orthorhombic YBiO2Se (space group Cmcm), +1.2% biaxial strain parallel to (100) by PET-OMAD-S (machine-learned potential) → volume 17.8 Å³ per atom
tetragonal Rh4NiPtZn6 intermetallic (space group I4/mmm) by r2SCAN → density 11.05 g/cm³, mean distance to the nearest neighbour 2.573 Å, lattice constant a 4.226 Å, lattice constant c 17.80 Å, mean distance from the Pt site to its 8 nearest neighbours 2.583 Å
KTlO (space group C2/m), -3.6% uniaxial strain along [010], other dimensions held by mBJ → computed smallest direct gap 2.541 eV
hexagonal Ir9Pt intermetallic (space group P-6m2) by PBEsol → density of states within about 0.2 eV of the Fermi level 1.251 states/eV per atom
C4H9P7 (space group P21/m) by rVV10 → volume 14.2 Å³ per atom
orthorhombic cadmium tin sulfide Cd2SnS3 (space group Immm) by SevenNet-l3i5 (machine-learned potential) → bulk modulus 65 GPa
2H-molybdenum(IV) telluride (space group P6_3/mmc), +4.5% shear, axes [11-20] and [0001] by HSE06 → computed band gap 1.16 eV [expt.: unstrained MoTe2 (2H, P63/mmc): band gap = 0.88 eV (300 K, infrared measurement at ambient conditions)]
rhombohedral Sr2MgAsPO8 (space group R3m) by r2SCAN → formation energy -2.64 eV per atom
monoclinic scandium indium oxide ScInO3 (space group P2/m) by HSE06 (remark: doubtful) → hole mass (harmonic mean over directions) 2.631 m_e
trigonal TaW3SSe7 (space group P3m1), uniaxial [11-20] strain of -0.5% by HSE06+D3(BJ) → computed band gap 0.00 eV
Sr4Sn3O10 (space group I4/mmm) by HSE06 → volume 14.0 Å³ per atom
orthorhombic Zn6SSe2Te3 (space group Pmm2) by LDA → mean electron effective mass 0.10 electron masses
hexagonal Mo3Ru2Ni intermetallic (space group P-6m2) by r2SCAN → lattice constant a 2.734 Å, lattice constant c 13.06 Å, density 10.77 g/cm³, mean distance to the nearest neighbour 2.670 Å
FrKNaP (space group P-3m1) by PBEsol (remark: without LO-TO splitting) → highest zone-center phonon frequency 192 cm⁻¹
Cd3Be2STe4 (space group Cm) by HSE06 → density 5.418 g/cm³, mean distance to the nearest neighbour 2.477 Å, lattice constant a 14.08 Å, lattice constant b 4.236 Å, lattice constant c 10.47 Å, β of the conventional cell 118.2 °
rhombohedral BeCd3S2Te2 (space group R3m) by MACE-MPA-0 (machine-learned potential) → lowest optical phonon at the zone centre (negative if imaginary) 25.47 cm⁻¹
Hf2NbS5Te (space group Cm), -1% uniaxial strain along [100] by r2SCAN+D3(BJ) → volume 22.6 Å³ per atom
YTaGe (space group P4/nmm) by AM05 → formation energy -0.64 eV per atom
InF3 (space group R-3c), -3% biaxial strain in the (0001) plane by PBEsol → mean electron effective mass 0.49 electron masses
orthorhombic MnFe4Pt3Pd4 intermetallic (space group Pmmm), +1.5% shear, axes [100] and [010] by HSE06 (remark: not the ground state) → net magnetic moment 1.71 μB per atom
trigonal barium gadolinium selenide BaGd2Se3 (space group P-3m1), same cell size and shape as BaLa2Se3 by PBEsol → mean distance to the nearest neighbour 3.041 Å, mean distance from the Gd site to its 6 nearest neighbours 2.990 Å
monoclinic lutetium rhenium carbide Lu2Re2C3 (space group C2/m) by SevenNet-l3i5 (machine-learned potential) → bulk modulus 162 GPa
monoclinic strontium manganese tungsten oxide Sr2MnWO6 (space group P2_1/c) by LDA (remark: not the ground state) → net magnetic moment 0.50 μB per atom
orthorhombic lanthanum tungsten oxide LaWO4 (space group Cmmm) by r2SCAN → bulk modulus 174 GPa
orthorhombic magnesium tin fluoride Mg3SnF2 (space group Cmcm), pressure: 1 GPa by r2SCAN → volume 16.4 Å³ per atom
cubic Ag3Hg intermetallic (space group Pm-3m) by vdW-DF3-opt2 (remark: without LO-TO splitting) → highest zone-center phonon frequency 147 cm⁻¹
monoclinic ordered Cd0.25Hg0.25Zn0.5Te (space group Pm), -1.2% biaxial strain parallel to (001) by r2SCAN → volume 31.5 Å³ per atom
tetragonal barium lanthanum oxide BaLa2O2 (space group I4/mmm), +3% biaxial strain parallel to (110) by PBEsol → volume 34.6 Å³ per atom
orthorhombic Co3NiCu2 intermetallic (space group Amm2) by EAM (force field) → bulk modulus 162 GPa
tetragonal Ta3Mn2Ag intermetallic (space group P4/mmm) by r2SCAN (remark: without LO-TO splitting) → highest zone-center phonon frequency 299 cm⁻¹
BaCu4Se3 (space group Cmcm) by BEEF-vdW (remark: doubtful: it includes the strain energy of another functional's geometry) → formation energy -0.60 eV per atom
trigonal MgZn5Se2Te4 (space group P3m1) by HSE06 → formation energy -0.73 eV per atom